Simulation summary

Crystal & Symmetry & System & Method & Remark & Result & measured \\
\hline
ordered MgS0.5Te0.5 & P3m1 & - & LDA & - & V/N 26.7 Å³/atom & - \\
Ti2FeIr2NiAl2 & P-4m2 & - & r2SCAN & - & DOS within ~0.2 eV of E_F 0.373 states/eV per atom & - \\
Al2Ga2SnAs2Se & C2 & - & PET-MAD-S 1.6 (machine-learned potential) & - & G_VRH 33.01 GPa; E_Hill 82.82 GPa; highest phonon frequency at q = 0 for the cell used in the calculation 348.4 1/cm; energy relative to the composition-weighted average of Ga4SnAs2Se and Al4SnAs2Se in their I-42m forms 0.354 meV atom⁻¹; ν_VRH 0.254; isotropic aggregate V_P 4.706 km/s & - \\
Ir2Mg3 & P-3m1 & - & vdW-DF-C09 & - & DOS within ~0.2 eV of E_F 0.873 states/eV per atom & - \\
Cu7Si & Fm-3m & +1% [110] uniaxial strain & PBEsol & - & V/N 11.4 Å³/atom & - \\
Ti2Ta5Hf & I4/mmm & - & optB88-vdW & - & calculated band gap 0.00 eV & - \\
spinel CdIn2O4 & Fd-3m & - & PBEsol & - & V/N 13.9 Å³/atom & volume 13.75 Å³/atom (diffraction) \\
Ti2Mo2C3 & I4/mmm & - & r2SCAN & - & DOS within ~0.2 eV of E_F 0.522 states/eV per atom & - \\
Pb4ZnSe2Te3 & R3m & - & r2SCAN & - & V/N 31.4 Å³/atom & - \\
ordered In0.5Al0.5N & R-3m & biaxially strained by +2.4% in the (0001) plane & r2SCAN & - & lowest q = 0 optical phonon frequency ν_opt (minus sign if imaginary) 178.7 1/cm & - \\
Mn2B & I4/mcm & - & PBEsol+DMFT & - & maximum dynamically screened moment of a d shell in the paramagnetic state 0.352 μ_B; largest instantaneous d-shell moment m_inst 1.979 μ_B; quasiparticle mass renormalisation 1.473 & - \\
IrGaS & Pmn21 & - & PBEsol & - & S-wave velocity of the polycrystalline material 2.968 km/s; θ_D from elastic constants 390.1 K & - \\
TiAl & P21/m & - & HSEsol & - & calculated band gap 0.00 eV & TiAl (phase not stated): band gap 0 eV (metallic, no gap) \\
In2Ga2As3P & R3m & - & vdW-DF-cx & doubtful: it includes the strain energy of another functional's geometry & formation energy from the elements -0.10 eV/atom & - \\
SrIrGe2 & R-3m & - & HSE12s & - & DOS within ~0.2 eV of E_F 0.523 states/eV per atom; average electron speed at the Fermi level 4.794 10⁵ m/s; G_VRH 33.36 GPa; E_Hill 88.73 GPa; C11 185.4 GPa; C12 99.63 GPa & - \\
TiMoPt6 & P4/mmm & - & PBEsol & - & formation energy from the elements -0.49 eV/atom & - \\